compound & symmetry & method & E$_{f}$ [eV atom⁻¹] & observed \\
\hline
Rh1 S3 V1 & R-3 & r²SCAN+rVV10 & -0.86 & - \\
In1 Sc1 Zn1 & F-43m & DFT-r2SCAN & -0.42 & - \\
Ge1 O5 Ru2 & Pmn2$_{1}$ & DFT-r2SCAN & -1.29 & - \\
BaNi2Cl6 & P21/m & r²SCAN+U & -1.61 & - \\
FeSeF7 & Cmc21 & r²SCAN+U & -2.17 & - \\
Nb11 O52 Tc7 & P3 & DFT-r2SCAN & -2.19 & - \\
Mg1 Te3 Zr1 & C2/m & r²SCAN+rVV10 & -0.91 & - \\
GeS$_{2}$ (germanium disulphide) & Cc & r²SCAN+rVV10 & -0.20 & GeS2 (P21/c): formation enthalpy -125 kJ/mol, or -0.431 eV per atom (at 298 K, by fluorine bomb calorimetry) \\
Be3 Cu8 O16 Zn1 & P-4m2 & DFT-r2SCAN & -1.11 & - \\
Ge3WN6 & P1 & DFT-r2SCAN & -0.03 & - \\
NiAl3Ge & R3m & DFT-r2SCAN & -0.32 & - \\
Ge1 N4 Zr2 & Pnma & DFT-HSE06 & -1.11 & - \\
Ga1 Hf1 N2 & P6$_{3}$/mmc & DFT-r2SCAN & -1.04 & - \\
F2 Mo1 O4 Ti1 & P1 & r²SCAN+rVV10 & -2.81 & - \\
CaZr(BO3)2 & R-3 & DFT-r2SCAN & -3.17 & - \\
Al1 Ga1 Mg1 O4 & P4$_{1}$22 & DFT-r2SCAN & -2.81 & - \\
Cu5 Sb3 Th1 & Cmcm & r²SCAN+rVV10 & -0.17 & - \\
P5 Si1 Ti2 V1 & C2/m & r²SCAN+rVV10 & -0.61 & - \\
BaMn$_{2}$As$_{2}$ (barium manganese arsenide) & I4/mmm & DFT-r2SCAN & -0.99 & - \\
full-Heusler ScCo$_{2}$Sn & - & DFT-r2SCAN & -0.36 & - \\
Mg3FeInN4 & P2/m & DFT-r2SCAN & -0.55 & - \\
TiW3Si2 & Fmm2 & DFT-r2SCAN & -0.32 & - \\
B4 Mg5 & P6/mmm & DFT-r2SCAN & -0.03 & - \\
Ag1 F3 H2 & C2/c & DFT-r2SCAN & -1.50 & - \\
In3 Ni2 Sc4 Si1 & Pmm2 & DFT-r2SCAN & -0.58 & - \\
N6 Nb1 Si2 Ta1 & C2/c & DFT-r2SCAN & -1.13 & - \\
Mg1 Pd1 & P4/mmm & DFT-r2SCAN & -0.72 & - \\
Ir1 O5 Ru1 & C2/m & r²SCAN+rVV10 & -0.93 & - \\
Al1 Hf3 N5 & Cm & DFT-r2SCAN & -1.69 & - \\
S1 Sb4 Te2 & R-3m & vdW-DF3-opt2 & -0.12 & - \\
Mn1 O7 Se1 W1 & P-3 & HSE06+D3 & -1.47 & - \\
Cr1 Mn3 Na1 Te5 & Ama2 & DFT-r2SCAN & -0.59 & - \\